Ni₃GeSi₂ [P2₁/m], under biaxial strain of +1% in the (001) plane
functional: DFT (PBEsol)
a: 5.762 Å
b lattice parameter: 3.179 Å
unit cell dimension c: 7.837 Å
crystal density: 7.062 g/cm³
mean distance to the closest neighbouring atom: 2.348 Å
shortest Ge–neighbor distance in the first coordination shell: 2.358 Å

BN (boron nitride) [P6₃/mmc], under biaxial strain of +1% in the (0001) plane
functional: rVV10
volume: 9 Å3/atom
experiment: unstrained BN (P63/mmc): volume = 9.04 Å³/atom (diffraction)

CuMnTaO₄ [P4₃22]
functional: PBE+U
largest atomic spin magnetic moment: 4.600 μB

Eu5Ir3Pb2 [I213]
functional: PBE+U
largest atomic spin magnetic moment: 6.770 μB

Ti₂MoPt [Fm3̄m]
functional: DFT (PBE)
computed energy band gap: 0.0 eV

Ga₂PAs [Pmn2₁]
functional: MACE-MPA-0 (machine-learned potential)
remark: without LO-TO splitting
highest phonon wavenumber at q = 0 (without LO–TO splitting): 343 1/cm

In₂AsBi [P4̄m2]
functional: DFT-LDA
min. optical phonon freq. at Γ (imag. as negative): 25.49 1/cm

PtPdNi2Ge4 [Pm], -1% biaxial strain in the (001) plane
functional: DFT (PBE)
volume: 15 Å3/atom

Ga₄TeSe₂S [P3m1], ε_[112̄0] = +1%, uniaxial
functional: PBE+D3(BJ)
a: 3.819 Å
unit cell dimension c: 15.95 Å
crystal density: 4.885 g/cm³
mean distance to the closest neighbouring atom: 2.472 Å
shortest Ga–neighbor distance in the first coordination shell: 2.417 Å
longest Ga–neighbour distance in the first coordination sphere: 2.615 Å

Ba₄BiSb [I4mm], under biaxial strain of -1.6% in the (001) plane
functional: DFT-LDA
volume: 39 Å3/atom

CoNiAl₂ [P4/mmm], 1.5 GPa
functional: DFT (PBEsol)
volume: 11 Å3/atom

RbCd3CoF9 [Cc]
functional: PBE+U
largest atomic spin magnetic moment: 2.800 μB